PW91 predicts that wurtzite AlN (space group P6<sub>3</sub>mc) (biaxially strained by -1% in the (10-10) plane) has an electron effective mass m* of 0.30 m0.
PET-OMat-S (machine-learned potential) gives LaZrTaO6 (space group P312) an elastic constant C<sub>44</sub> of 51.03 GPa, a Poisson's ratio (Voigt–Reuss–Hill average) of 0.321, a polycrystalline longitudinal elastic wave velocity v<sub>l</sub> of 5.652 km/s, a polycrystalline transverse sound velocity of 2.901 km/s and a Debye characteristic temperature from elastic data of 395.3 K.
GGA-PBEsol predicts that cubic NbCo<sub>3</sub> (space group Pm-3m) (at the lattice parameters of NbIr<sub>3</sub>) (remark: without LO-TO splitting) has a highest optical phonon frequency at Γ of 116 cm⁻¹.
GGA-PBEsol gives monoclinic Co<sub>2</sub>AgPd (space group P2/m) (spin polarization neglected) a D(E) averaged from about 0.4 eV below to about 0.4 eV above E<sub>F</sub> of 2.119 states/eV per atom and an energy relative to the ferromagnetically initialized state of 337.1 meV per Co atom.
GGA-PBEsol predicts that an atomically thin sheet of ZrMo<sub>2</sub>O<sub>8</sub> has a VBM depth below vacuum of 8.83 eV.
MACE-MPA-0 (machine-learned potential) predicts that orthorhombic KBiZr<sub>2</sub>O<sub>6</sub> (space group Pmm2) (uniaxial strain ∥ [010]: +3.6%) has an energy relative to the unstrained structure of 8.395 meV per atom and a uniaxial stress (+ tensile, − compressive) of 4.739 GPa.
DFT-LDA predicts that monoclinic MoFeAl<sub>6</sub> (space group C2/m) has an average volume per atom of 13.6 A^3/atom.
Measurements on Cu2ZnSnSe4 (I-4) find a formation enthalpy of -391.91 kJ/mol (298 K, calorimetry from elements). DFT-LDA predicts that orthorhombic Cu<sub>2</sub>ZnSnSe<sub>4</sub> (space group Aem2) has a formation enthalpy of -0.31 eV/atom.
PET-MAD-S 1.6 (machine-learned potential) gives orthorhombic Li<sub>2</sub>In<sub>3</sub>Sn<sub>2</sub>Pb (space group Pmmm) (biaxially strained by -0.75% in the (001) plane) an energy relative to the unstrained structure of 0.537 meV per atom and a mean in-plane stress (negative in compression) of -0.476 GPa.
GGA-PBE predicts that rhombohedral NbGe<sub>2</sub>Sb (space group R3m) has a formation enthalpy of 0.14 eV/atom.
r2SCAN meta-GGA predicts that tetragonal ordered Si<sub>0.5</sub>Ge<sub>0.5</sub> (space group I-4m2) has a formation enthalpy of 0.02 eV/atom.
GGA-PBEsol gives HfGeO4 (space group Cmmm) (-0.8% biaxial strain in the (010) plane) a lowest optical phonon frequency at Γ (imaginary shown as negative) of 118.3 cm⁻¹, a mean electronic dielectric constant ε<sub>∞</sub> of 4.634 and a directionally averaged long-wavelength refractive index of 2.153.
PET-OMAD-S (machine-learned potential) gives trigonal NbTa<sub>5</sub>C<sub>6</sub> (space group P-3m1) an average volume per atom of 11.0 A^3/atom.
GGA-PBEsol gives monoclinic ordered PtNiGe<sub>0.5</sub>Si<sub>1.5</sub> (space group Pm) (biaxially strained by -0.8% in the (001) plane) a unit-cell parameter a of 5.341 Å, a cell parameter along the b axis of 3.446 Å, a unit cell dimension c of 5.899 Å, a crystal density of 10.16 g/cm³, an average nearest-neighbor distance of 2.325 Å and a minimum first-shell coordination distance d<sub>min</sub> of Ge of 2.349 Å.
Experimentally, unstrained RbAuC2N2 (C2/c) has a volume of 22.07 Å³/atom (diffraction). GGA-PBE predicts that rhombohedral RbAuC<sub>2</sub>N<sub>2</sub> (space group R-3) (biaxially strained by -1.6% in the (0001) plane) has an average volume per atom of 26.7 A^3/atom.
r2SCAN+D4 predicts that orthorhombic Ga<sub>2</sub>BP<sub>3</sub> (space group Imm2) (biaxially strained by +3% in the (001) plane) has an average volume per atom of 17.5 A^3/atom.
GGA-PBE predicts that rhombohedral LiAu (space group R-3m) has a D(E) averaged from about 0.2 eV below to about 0.2 eV above E<sub>F</sub> of 0.301 states/eV per atom, an average band velocity magnitude at E<sub>F</sub> of 9.822 10⁵ m/s and a total energy with respect to the CsCl structure type of 136.7 meV per atom.
GGA-PBE predicts that CdZnTe2 (space group P3m1) (+0.75% biaxial strain in the (0001) plane) has a directionally averaged hole effective mass (harmonic mean) of 0.168 m0, an energy relative to the unstrained structure of 0.666 meV per atom and a mean in-plane stress (negative in compression) of 0.537 GPa.
rigid-ion Morse (force field) gives monoclinic ordered Ba<sub>0.5</sub>Ca<sub>0.5</sub>SnO<sub>3</sub> (space group Pm) (remark: doubtful; without LO-TO splitting) a highest optical phonon frequency at Γ of 798 cm⁻¹.
GGA-PBEsol gives hexagonal ordered Ru<sub>2</sub>Si<sub>0.5</sub>Ge<sub>0.5</sub> (space group P-6m2) a magnetization M of 0.18 μ_B/atom.
Experiment gives LaN (Fm-3m) a Debye temperature of 300 K (B1, calorimetric, computed per mole of metal atoms, not per mole of all atoms, low-temperature specific heat). GGA-PBEsol predicts that rock-salt LaN has a polycrystalline longitudinal elastic wave velocity v<sub>l</sub> of 5.728 km/s, a polycrystalline transverse sound velocity of 3.248 km/s and a Debye characteristic temperature from elastic data of 407.0 K.
GGA-PBEsol predicts that Pb2HfTiO6 (space group P4mm) has a crystal density of 9.151 g/cm³, an average nearest-neighbor distance of 2.039 Å, a unit-cell parameter a of 5.628 Å and a Hf-site bond length averaged over the 6 nearest neighbours of 2.085 Å.
GGA-PBE predicts that WNiSi4 (space group R-3m) (at 2.5 GPa) (remark: doubtful) has a D(E) averaged from about 0.2 eV below to about 0.2 eV above E<sub>F</sub> of 0.191 states/eV per atom.
GGA-PBEsol gives tetragonal NaZnAs (space group P4/nmm) (biaxially strained by +0.75% in the (001) plane) an energy relative to the unstrained structure of 0.493 meV per atom and a mean in-plane stress (negative in compression) of 0.716 GPa.
DFT-LDA predicts that monoclinic CoGe (space group C2/m) has a minimum first-shell coordination distance d<sub>min</sub> of Co of 2.324 Å and a largest Co–ligand distance in the first coordination shell of 2.641 Å.
GGA-PBE predicts that trigonal Sc<sub>5</sub>AlN<sub>6</sub> (space group P31m) has a formation enthalpy of -1.70 eV/atom.
r2SCAN meta-GGA predicts that monoclinic Ge<sub>2</sub>CO<sub>6</sub> (space group C2) (+1.5% [010]/[100] shear strain) has an electron effective mass m* of 0.52 m0.
PET-MAD-S 1.6 (machine-learned potential) gives an atomically thin sheet of SnCl<sub>2</sub> an in-plane ⟨Y<sub>2D</sub>⟩ of 17.29 N/m.
PBE+U gives Rb2MgFe3F12 (space group C2/m) a largest single-site spin moment (m<sub>max</sub>) of 4.420 μB.
PET-OMat-S (machine-learned potential) predicts that rhombohedral Zr<sub>3</sub>Te<sub>2</sub>S (space group R32) (remark: without LO-TO splitting) has a highest optical phonon frequency at Γ of 242 cm⁻¹.
GGA-PBE gives hexagonal InY<sub>6</sub>Li (space group P-6m2) (at the lattice parameters of CaY<sub>6</sub>Li) an average nearest-neighbor distance of 3.521 Å and an In-site bond length averaged over the 12 nearest neighbours of 3.563 Å.
DFT-LDA predicts that trigonal VHfSSe<sub>3</sub> (space group P3m1) (magnetic ordering: ferromagnetic) has a D(E) averaged from about 0.4 eV below to about 0.4 eV above E<sub>F</sub> of 0.478 states/eV per atom, a near-E<sub>F</sub> spin polarization of 37.20 % and a largest single-site spin moment (m<sub>max</sub>) of 0.940 μB.